{"formula": "MgBa3Si2O8", "sg": "P-3", "xc": "r²SCAN", "V/N [Å³ per atom]": 14.2}
{"formula": "Fe9Zr2Er", "sg": "R-3m", "xc": "r²SCAN", "V/N [Å³ per atom]": 14.6}
{"formula": "Al5Co6Mn", "sg": "Cmmm", "xc": "r²SCAN", "V/N [Å³ per atom]": 11.4}
{"formula": "Ag2Sc", "sg": "I4/mmm", "xc": "r2SCAN+rVV10", "V/N [Å³ per atom]": 18.3}
{"formula": "Bi4Hg3Sr3", "sg": "I-43d", "xc": "r2SCAN+rVV10", "V/N [Å³ per atom]": 31.0}
{"formula": "Bi2NdO4I", "sg": "P4/mmm", "measured": "volume = 18.84 Å³/atom (diffraction)", "xc": "r²SCAN", "V/N [Å³ per atom]": 19.3}
{"formula": "Zr2TaTe6", "sg": "C2/m", "xc": "vdW-DF-cx", "V/N [Å³ per atom]": 27.8}
{"formula": "BiZn8O14B2H3", "sg": "C2", "xc": "r2SCANh", "V/N [Å³ per atom]": 12.6}
{"formula": "In2CdGeN4", "sg": "I-42m", "xc": "HSE06+D3", "V/N [Å³ per atom]": 13.9}
{"formula": "ZnK2Te2", "sg": "Ibam", "xc": "r²SCAN", "V/N [Å³ per atom]": 35.7}
{"formula": "Rh2SrAs2", "sg": "I4/mmm", "xc": "r²SCAN", "V/N [Å³ per atom]": 19.9}
{"formula": "Ge2Sb2Te4S", "sg": "P-3m1", "xc": "HSE06+D3", "V/N [Å³ per atom]": 26.6}
{"formula": "Ag2BeSnTe4", "sg": "I-4", "xc": "r²SCAN", "V/N [Å³ per atom]": 30.3}
{"formula": "Zr12Nb4C15Cl", "sg": "R3m", "case": "no spin", "xc": "r²SCAN", "V/N [Å³ per atom]": 12.9}
{"formula": "YBrF2", "sg": "R-3m", "xc": "r²SCAN", "V/N [Å³ per atom]": 18.1}
{"formula": "AlCo2O4", "sg": "Imma", "xc": "r2SCAN+U", "V/N [Å³ per atom]": 9.5}
{"formula": "Ir3Ge", "sg": "I4/mcm", "xc": "r²SCAN", "V/N [Å³ per atom]": 14.3}
{"formula": "HgCu2SiTeS3", "sg": "Cm", "xc": "r²SCAN", "V/N [Å³ per atom]": 21.3}
{"formula": "Cu2MgLa2", "sg": "P4/mbm", "measured": "volume = 24.86 Å³/atom (diffraction)", "xc": "r²SCAN", "V/N [Å³ per atom]": 24.7}
{"formula": "Al15GaSb16O48", "sg": "R3", "xc": "optB86b-vdW", "V/N [Å³ per atom]": 14.2}
{"formula": "Sc4SeS4", "sg": "I4/m", "xc": "r²SCAN", "V/N [Å³ per atom]": 19.9}
{"formula": "ZrBaF6", "sg": "P21/c", "measured": "volume = 14.20 Å³/atom (diffraction)", "xc": "r2SCAN+rVV10", "V/N [Å³ per atom]": 13.8}
{"formula": "Ni21Er2B6", "sg": "Fm-3m", "xc": "r²SCAN", "V/N [Å³ per atom]": 10.1}
{"formula": "Ra4GeSiSe8", "sg": "Pmc21", "xc": "r2SCAN+rVV10", "V/N [Å³ per atom]": 31.4}